Simulation summary

Q: What does revPBE give for a (100) surface slab of NiSi (about 10 Å thick, with Ge for the outermost Si)?
A: The work function is 4.55 eV.

Q: What does DFT (PBE) give for LaYO₃ (P3̄m1)?
A: The lattice constant a is 3.815 Å and the lattice constant c is 12.02 Å.

Task: estimate the PBE+D3(BJ) result for Pt3Se5S (R3).
Answer: energy of formation -0.38 eV/atom

Task: estimate the DFT (r2SCAN) result for the (0 1 0) surface plane of ordered Hf₀.₅Zr₀.₅Se₂ (P2₁/m) (7.9 Å film).
Answer: surface energy 0.72 J/m2

Q: What does PET-OMAD-S (machine-learned potential) give for hcp Ca (P6₃/mmc)?
A: The volume is 40.6 Å³/atom.
In experiments on Ca (Fm-3m), the volume is 43.93 Å³/atom (298 K, diffraction).

Q: What does RPBE give for the (0 1 0) surface plane of SiC (Cm) (7.2 Å film)?
A: The density of states within about 0.2 eV of the Fermi level is 0.219 states/eV per atom.

Q: What does LAK give for a Sb_Sn center in ordered Si₀.₅Ge₀.₂₅Sn₀.₂₅ (R3m) (1 in 7) (remark: doubtful)?
A: The density of states within about 0.4 eV of the Fermi level is 0.163 states/eV per atom.

Task: estimate the MACE-MPA-0 (machine-learned potential) result for a N_C center in TiNbC₂ (R3̄m) (1 in 14).
Answer: substitution energy -1.45 eV

Task: estimate the PBEsol+D3(BJ) result for a Va_Mg⁰ center (site 1 of 2) in ordered MgGe₀.₅Si₀.₅N₂ (P2₁) (32-atom cell, from the pure elements) (remark: doubtful: it includes the strain energy of another functional's geometry).
Answer: defect formation energy 6.98 eV

Task: estimate the HSE06@PBE result for an isolated sheet of CaH₄CdO₄ (P2/m) (1 layer).
Answer: theoretical band gap 4.44 eV

Q: What does DFT (PBEsol) give for the (0001) surface plane of hexagonal Gd₂O₃ (P3̄m1) (11.7 Å film)?
A: The mean distance to the nearest neighbour is 2.300 Å, the distance between the film's outermost nuclei is 10.01 Å and the shortest distance between two atoms is 2.229 Å.

Task: estimate the DFT (r2SCAN) result for WAu₇ (Im3̄m).
Answer: volume 17.3 Å³/atom

Task: estimate the DFT (PBEsol) result for ZrTiSi2 (Pmn21).
Answer: volume 15.9 Å³/atom

Q: What does DFT (PBE) give for the (1 0 0) surface plane of orthorhombic PtGe (11.5 Å film)?
A: The work function is 4.84 eV.

Q: What does DFT-LDA give for a Va_Zr⁰ center in HfZrCN (R3m) (28-atom cell)?
A: The mean outward shift of the defect site's first shell of neighbours is 0.106 Å and the largest shift of a host atom is 0.124 Å.

Task: estimate the DFT (PBE) result for an isolated sheet of 1T-PtS₂ (2 layers).
Answer: electron affinity 4.67 eV

Q: What does DFT (PBE) give for a Ga_Ge center in Ge₃N₄ (I4̄3d) (1 in 12)?
A: The lattice constant a is 6.894 Å, the mean distance from the doped site to its 4 nearest neighbours is 1.927 Å and the change in volume per atom is 0.897 %.

Task: estimate the DFT (PBE) result for the (112̄0) surface plane of ordered Ga₀.₈Al₀.₂Sb (R3m) (8.8 Å film).
Answer: surface energy 0.46 J/m2

Q: What does PET-OMat-S (machine-learned potential) give for HfTi₅N₆ (C2/m)?
A: The volume is 10.0 Å³/atom.

Q: What does DFT (PBEsol) give for the (0 1 0) surface plane of PdNiGeSi (P2₁/m) (6.9 Å film)?
A: The work function is 4.62 eV.

Q: What does SCAN give for cubic SrTiO₃ (Pm3̄m)?
A: The theoretical widest gap near the Fermi level is 2.338 eV and the theoretical gap between filled and empty levels is 2.338 eV.
In experiments on SrTiO3 (Pm-3m), the band gap is 3.22 eV (ellipsometry).

Task: estimate the SevenNet-l3i5 (machine-learned potential) result for TiGeSi₂N₄O₂ (P1).
Answer: volume 13.7 Å³/atom

Q: What does DFT (r2SCAN) give for an O_N center (next to 3 Hf, 2 Ti and 1 Zr) in ordered Hf₀.₅Zr₀.₂₅Ti₀.₂₅N (P2/m) (6.25% O)?
A: The lattice constant a is 5.493 Å, the lattice constant b is 3.171 Å, the lattice constant c is 5.491 Å, the mean distance from the doped site to its 6 nearest neighbours is 2.348 Å and the change in volume per atom is 0.292 %.

Task: estimate the DFT-LDA result for an I_Se center (site 2 of 4) in ordered W₀.₇₅Mo₀.₂₅Se₂ (P6̄m2) (1 in 32).
Answer: theoretical gap between filled and empty levels 0.000 eV

Q: What does DFT (PBEsol) give for InGaO₃ (Cm)?
A: The mean electron mass is 0.18 m_e.

Task: estimate the HSE06@PBE result for the (112̄0) surface plane of ordered CdSe₀.₅Te₀.₅ (P3m1) (6.7 Å film).
Answer: ionization energy 6.06 eV

Task: estimate the rVV10 result for a Va_Zn⁰ center (site 3 of 4) in MgCdZn₄O₆ (P3m1) (36-atom cell, from the pure elements) (remark: doubtful: it includes the strain energy of another functional's geometry).
Answer: defect formation energy 5.55 eV

Task: estimate the DFT (PBE) result for ordered SnPbSe₁.₅S₀.₅ (I4/mmm) (remark: doubtful: it includes the strain energy of another functional's geometry).
Answer: energy of formation -0.47 eV/atom

Q: What does hybrid DFT (HSE06) give for the (1 1 0) surface plane of AlAs (8.0 Å film)?
A: The electron affinity is 4.04 eV.
Experimentally, AlAs (F-43m) has an electron affinity of 3.5 eV (300 K).

Q: What does DFT (PBE) give for the (1 1 0) surface plane of CsCl-type CsH (Pm3̄m) (10.9 Å film)?
A: The surface energy is 0.15 J/m2.

Q: What does DFT (PBE) give for the (11-20) surface of In2Ga2P3As (R3m) (8.2 Å film)?
A: The ionization energy is 5.20 eV.

Q: What does DFT (PBEsol) give for a Zn_Al center (site 1 of 3) in ordered In₀.₂₅Al₀.₇₅As (Cm) (8.33% Zn)?
A: The lattice constant a is 13.57 Å, the lattice constant b is 4.068 Å, the lattice constant c is 7.070 Å, the mean distance from the doped site to its 4 nearest neighbours is 2.453 Å and the change in volume per atom is -0.320 %.